DFT results

NbN in Fm3̄m, no. 225 (at 4 GPa) was studied in DFT-r2SCAN, where its average volume per atom equals 11 Å3/atom. As measured, NbN (Fm-3m) at ambient pressure has a volume of 10.47 Å³/atom (diffraction). rock-salt RbCl in Fm-3m was studied in MS2, where its average volume per atom equals 36 Å3/atom. Measurements on RbCl (Fm-3m) find a volume of 35.63 Å³/atom (diffraction). Ti₆AlSiC₄ in P6̄m2, no. 187 (+2% biaxial strain parallel to (0001)) was studied in r2SCAN+D3(BJ)-ATM, where its average volume per atom equals 13 Å3/atom. Cs₂PbF₆ in Fm3̄m, no. 225 (at 2 GPa) was studied in DFT-PBE, where its average volume per atom equals 21 Å3/atom.